La3Si6N11 (P4bm): theory against experiment

Volume: calculated: HSE06 12.54 Å³/atom; r2SCAN+rVV10 12.52 Å³/atom; r2SCAN 12.61 Å³/atom | measured: 12.59 Å³/atom (293 K, diffraction)